| Crystal | Symmetry | Theory | Remark | Result | experimental value |
|---|---|---|---|---|---|
| ML gallium telluride/niobium diselenide | - | r2SCAN+rVV10 | - | unrelaxed work of separation 0.265 J/m²; spacing 3.51 Å; work function of the contact 5.80 eV; change of vacuum level on adding the sheet -0.658 eV | - |
| ReTi on amorphous ZrO2 | - | r2SCAN meta-GGA | a learned potential made the glass; this method failed a lab check: effective work function on HfO₂ | effective work function 3.84 eV | - |
| Zr₃P | I4̄, tetragonal | r2SCAN meta-GGA | - | density 6.37 g/cm³; energy above competing phases 27 meV/atom; cohesive energy 6.03 eV/atom; states at Fermi level 0.57 per eV per atom | - |
| zinc oxide (101̄0) [P6₃mc]/6H silicon carbide (101̄0) heterojunction, fit 3 | - | r2SCAN+rVV10 with HSE06 band edges | - | valence offset (film less substrate) -1.11 eV; conduction offset (film less substrate) -1.50 eV | - |
| Fm-3m Co2FeAl(110) on Fd-3m MgAl2O4(110) | - | r2SCAN+rVV10 with HSE06 band edges | this method failed a lab check: a barrier's change between two metals on one substrate | electron barrier 3.34 eV; hole barrier 3.93 eV | - |
| film of osmium (101̄1) [P6₃/mmc] on nickel monosilicide (001) [Pnma], fit 3 | - | r2SCAN+rVV10 | - | work of separation 5.02 J/m²; shortest distance across 2.36 Å; contact potential 0.805 eV | - |
| P42/mnm RuO2(100) on P63/mmc Ti2AlC(0001), fit 2 | - | r2SCAN+rVV10 | - | work of separation 5.94 J/m²; shortest distance across 1.89 Å; contact potential 0.965 eV | - |
| Ca2Mn2ZnAs2O2 | I4/mmm | r2SCAN meta-GGA | - | density 4.95 g/cm³; energy above competing phases 67 meV/atom; cohesive energy 4.17 eV/atom | - |
| Mg3Zn3In2N2S6 | Pca21 | r2SCAN meta-GGA | - | volume 19.4 Å³ per atom | - |
| CdIn2GeN4 | Pmn21 | derived from HSE06 and from an estimate of the branch point (r2SCAN) | - | shifted height of the branch point above the conduction-band bottom 0.54 eV | - |
| Fm-3m Xe(111) on R-3m RbLaSe2(0001) | - | r2SCAN+rVV10 with HSE06 band edges | - | valence offset (film less substrate) -5.26 eV; conduction offset (film less substrate) -1.16 eV | - |
| ML tungsten diselenide/zirconium silicon telluride | - | r2SCAN+rVV10 with HSE06 band edges | this method failed a lab check: a barrier's change between two contacts, against spectra | electron barrier 1.42 eV; hole barrier 0.332 eV | - |
| I-42d AgAlS2(101) on F-43m GaAs(110) | - | r2SCAN+rVV10 with HSE06 band edges | - | valence offset (film less substrate) -1.43 eV; conduction offset (film less substrate) 0.457 eV | - |
| monolayer HfSeS stacked on monolayer WSSe | - | HSE06 with r2SCAN's spin-orbit shift | - | calculated lower sheet's gap 1.90 eV; calculated upper sheet's gap 1.41 eV | - |
| BeGeN₂ | P3m1, trigonal | HSE06 hybrid DFT | - | calculated band gap 3.62 eV | BeGeN2 (Pmc21): band gap 4.9 eV (powder, diffuse reflectance) |
| calcium selenide (100) [Fm3̄m]/Li₂PdO₂ (001) [Immm] heterojunction | - | r2SCAN+rVV10 with HSE06 band edges | - | valence offset (film less substrate) 0.747 eV; conduction offset (film less substrate) 0.347 eV | - |
| K₃CsGe₉ | I4mm, tetragonal | r2SCAN meta-GGA | - | volume 32.1 Å³ per atom | - |
| film of silver (111) [Fm3̄m] on tantalum dioxide (101) [P4₂/mnm], fit 2 | - | r2SCAN+rVV10 | - | work of separation 1.35 J/m²; shortest distance across 2.46 Å; contact potential 1.13 eV | - |
| niobium (110) on top of polar orthorhombic hafnia-structured hafnium oxide (100) | - | r2SCAN+rVV10 | - | spacing 1.43 Å | - |
| titanium (0001) on top of YLF (101) | - | r2SCAN+rVV10 | - | spacing 1.47 Å | - |
| film of titanium (0001) [P6₃/mmc] on barium orthotitanate (101̄) [P2₁/c] | - | r2SCAN+rVV10 | - | shortest distance across 1.98 Å; interface dipole 3.05 eV | - |
| Pnnm PtGe2(101) on Fd-3m C(110), fit 2 | - | r2SCAN+rVV10 with HSE06 band edges | this method failed a lab check: a barrier's change between two metals on one substrate | electron barrier 4.08 eV; hole barrier 1.23 eV | - |
| film of sodium fluoride (100) [Fm3̄m] on rubidium calcium fluoride (100) [Pm3̄m] | - | r2SCAN+rVV10 | - | work of separation 0.805 J/m²; shortest distance across 2.31 Å; interface dipole 0.512 eV | - |
| film of magnesium fluoride (100) [P4₂/mnm] on lanthanum aluminate (110) [Pm3̄m], fit 2 | - | r2SCAN+rVV10 | - | work of separation 1.86 J/m²; shortest distance across 1.93 Å; interface dipole 0.713 eV | - |